Calculated properties

Formula; Space group; System; Method; Result; measured
orthorhombic Ni2MgO4; #51; -; r2SCAN+U; bulk modulus B_0 152 GPa; -
tetragonal B4AsP3; #121; -; r2SCAN meta-GGA; total magnetic moment per atom 0.00 μ_B/atom; -
monoclinic Ge2Si5H2; #6; -; r2SCAN+D4; total magnetic moment per atom 0.00 μ_B/atom; -
Y7AlW8O32; Fmm2; -; r2SCAN+U; bulk modulus B_0 156 GPa; -
orthorhombic Mo2W4LaN9; #38; -; r2SCAN meta-GGA; formation energy per atom -0.80 eV atom⁻¹; -
Zr2Ta2C3N; I4/mmm; -; r2SCAN meta-GGA; volume 11.8 A^3/atom; -
chalcopyrite BeGeN2; -; -; HSE06 hybrid DFT; "calculated smallest direct gap 4.52 eV; calculated band-gap energy (incl. SOC) 4.45 eV"; BeGeN2 (Pmc21): band gap = 4.9 eV (powder, diffuse reflectance)
CsCl-type CoSc; -; -; r2SCAN meta-GGA; "ρ_calc 5.58 g/cm3; cohesive energy E_c 4.67 eV atom⁻¹; Fermi-level density of states 0.285 per eV per atom"; -
TiTa2C3; Immm; interstitial H; r2SCAN meta-GGA; "binding energy for single-H insertion -1.62 eV; partial atomic volume of a single added H atom 3.0 Å3; ΔM_tot of the cell on adding one H atom 0.00 Bohr magnetons"; -
triclinic Ta4Mg5O15; #1; -; r2SCAN meta-GGA; "rigidity modulus 93 GPa; Young's modulus 236 GPa"; -
rhombohedral Sc29S35; #148; -; r2SCAN meta-GGA; "ρ_calc 3.23 g/cm3; energy above the lowest-energy combination of other phases 86 meV per atom; cohesive energy E_c 5.57 eV atom⁻¹; Fermi-level density of states 0.39 per eV per atom"; -
cubic double perovskite UZnBa2O6; -; -; HSE06 hybrid DFT; calculated energy gap 3.73 eV; -